Volume: calculated and measured

### panichiite ((NH4)2SnCl6)
| source | value | notes |
|---|---|---|
| r2SCAN+rVV10 | 14.36 Å³/atom | calculated |
| experiment | 14.99 Å³/atom | diffraction |

### Li3NbO4 (C2/m)
| source | value | notes |
|---|---|---|
| DFT (LDA) | 8.92 Å³/atom | calculated |
| DFT-r2SCAN | 9.289 Å³/atom | calculated |
| DFT-PBEsol | 9.206 Å³/atom | calculated |
| experiment | 9.39 Å³/atom | 20 K, diffraction |
| experiment | 9.48 Å³/atom | 300 K, diffraction |

### CsReF6 (R-3)
| source | value | notes |
|---|---|---|
| SevenNet-l3i5+D3(BJ) (machine-learned potential) | 18.08 Å³/atom | calculated |
| DFT-PBEsol | 18.57 Å³/atom | calculated |
| DFT-r2SCAN | 18.44 Å³/atom | calculated |
| experiment | 18.11 Å³/atom | diffraction |

### KNaV2O6 (C2/c)
| source | value | notes |
|---|---|---|
| DFT-r2SCAN | 14.85 Å³/atom | calculated |
| DFT-PBE | 15.8 Å³/atom | calculated |
| r2SCAN+U | 14.86 Å³/atom | calculated |
| experiment | 15.07 Å³/atom | 296 K, diffraction |